Task: estimate the PBEsol result for ordered Ta0.5Nb1.5Se3 in No. 6 (ε_biax = +2% in the (001) plane).
Answer: volume 19.9 Å3/atom

Task: estimate the PBEsol result for a 2D slab of MoSTe (biaxially strained in plane by -1.5%) (remark: doubtful).
Answer: E_vac − E_CBM 3.34 eV

Q: What does PBEsol give for zinc-blende GaN in F-43m (+3% biaxial strain in the (001) plane)?
A: The volume is 11.7 Å3/atom.
Experimentally, unstrained GaN (P63mc) has a volume of 11.52 Å³/atom (diffraction).

Task: estimate the optB86b-vdW result for HfSiO4 in No. 5 (at 4 GPa).
Answer: me* 0.80 m_0

Task: estimate the PET-OMat-S (machine-learned potential) result for AgPb in No. 221 (remark: without LO-TO splitting).
Answer: top zone-centre optical mode 71 cm^-1

Task: estimate the PBE result for Ti2IrPdSi4 in Pm.
Answer: enthalpy of formation -0.52 eV per atom

Task: estimate the PBEsol result for BaSrZr2O6 in No. 44 (ε_biax = -3% in the (010) plane).
Answer: maximum first-shell bond length around barium 3.109 angstrom and lattice strain perpendicular to the (010) planes 1.968 %

Q: What does PBEsol give for TiCu in No. 187 (remark: without LO-TO splitting)?
A: The top zone-centre optical mode is 251 cm^-1.

Task: estimate the CHGNet 0.3.0 (machine-learned potential) result for rhombohedral Sb in R-3m (+2% biaxial strain in the (0001) plane).
Answer: total energy per atom referenced to zero strain 0.150 meV/atom and average in-plane stress (σxx + σyy)/2 (tensile > 0) 0.048 GPa

Task: estimate the GLLB-SC result for SiGe3O8 in Immm (-1.5% biaxial strain in the (001) plane).
Answer: calculated electronic band gap 4.80 eV

Q: What does PET-MAD-S 1.6 (machine-learned potential) give for CdO in No. 225 (constrained to the CaO lattice)?
A: The longitudinal sound velocity vl (polycrystalline) is 4.703 km s⁻¹, the S-wave velocity of the polycrystalline material is 2.396 km s⁻¹ and the elastic-constant Debye temperature TD is 333.2 K.
Measurements on unstrained CdO (NaCl structure, Fm-3m) find a Debye temperature of 255 K (diffraction, neutral-atom scattering factors, X-ray Debye-Waller factors).

Task: estimate the CHGNet 0.3.0 (machine-learned potential) result for PtCu in No. 156 (+2.25% biaxial (0001) strain at constant perpendicular cell length).
Answer: total energy per atom referenced to zero strain 15.44 meV/atom and average in-plane stress (σxx + σyy)/2 (tensile > 0) 7.196 GPa

Task: estimate the PET-MAD-S 1.6 (machine-learned potential) result for Li2Ca2SbAs in No. 25.
Answer: lowest Γ-point phonon frequency excluding acoustic modes (imaginary reported as negative) 48.44 cm^-1

Task: estimate the PET-OMAD-S (machine-learned potential) result for In2NP in No. 164 (remark: doubtful: it includes the strain energy of another functional's geometry).
Answer: enthalpy of formation 0.36 eV per atom

Q: What does PBE give for BaPdF4 in No. 140 (ε_biax = -2.25% in the (110) plane)?
A: The lattice strain perpendicular to the (110) planes is 2.254 %.

Task: estimate the PBEsol result for TiGeSi in Fdd2 (-0.8% biaxial strain in the (001) plane).
Answer: electronic density of states near the Fermi level (within about 0.2 eV) 0.358 states/eV per atom, total energy per atom referenced to zero strain 2.941 meV/atom and average in-plane stress (σxx + σyy)/2 (tensile > 0) -3.482 GPa